Computed values

Ti4AlInN2 (space group P-6m2, #187) was studied in PW91, where its near-Fermi-level density of states (DOS, window half-width ≈ 0.2 eV) equals 0.493 states/eV per atom.
Cd5HgS3Se3 (space group P3m1) was studied in GGA-PBEsol, where its single-crystal elastic constant C44 equals 13.79 GPa, its ν (Hill average) equals 0.369, its longitudinal wave velocity of the polycrystalline aggregate equals 3.681 km s⁻¹, its polycrystalline transverse sound velocity equals 1.679 km s⁻¹ and its ΘD (elastic) equals 189.0 K.
Within LDA, HfN (space group P63/mmc) is found to have an enthalpy of formation of -1.8 eV/atom. Experimentally, HfN (B1, Fm-3m) has a formation enthalpy of -88.2 kcal/mol (298 K).
tetragonal BaTiO3 (space group P4mm) was studied in GGA-PBEsol, where its volume per atom equals 13 A^3/atom. As measured, it has a volume of 12.85 Å³/atom (diffraction).